First-principles data

Q: What does PBEsol give for Ga3AlSb4 (R3m)?
A: The mean atomic volume is 28.8 Å³ per atom.

Experimentally, SiS2 (I-42d) has a volume of 21.34 Å³/atom (diffraction).
Q: What does PET-OMAD-S (machine-learned potential) give for tetragonal SiS2 (I-42d, #122)?
A: The mean atomic volume is 21.8 Å³ per atom.

Q: What does r2SCAN give for the Nb-Re compound NbRe2 (P-3m1, #164)?
A: The mean atomic volume is 15.7 Å³ per atom.

In the lab, unstrained ScSe (Fm-3m) shows a volume of 20.09 Å³/atom (diffraction).
Q: What does r2SCAN give for rocksalt ScSe (uniaxial strain ∥ [110]: +1.5%)?
A: The mean atomic volume is 20.4 Å³ per atom.

Q: What does PBEsol give for NbSiC2 (P-4m2, #115)?
A: The mean atomic volume is 12.1 Å³ per atom.

In experiments on IrO2 (P42/mnm), the volume is 10.68 Å³/atom (diffraction).
Q: What does BLYP give for the iridium oxide IrO2 (P42/mnm, #136)?
A: The mean atomic volume is 11.4 Å³ per atom.

Q: What does PBEsol give for Ta2TiCN2 (P-6m2, #187)?
A: The mean atomic volume is 10.5 Å³ per atom.

Experimentally, unstrained ZrC (Fm-3m) has a volume of 12.98 Å³/atom (298 K, diffraction).
Task: estimate the rev-vdW-DF2 result for cubic ZrC ((001) in-plane biaxial strain of +0.75%).
Answer: mean atomic volume 13.0 Å³ per atom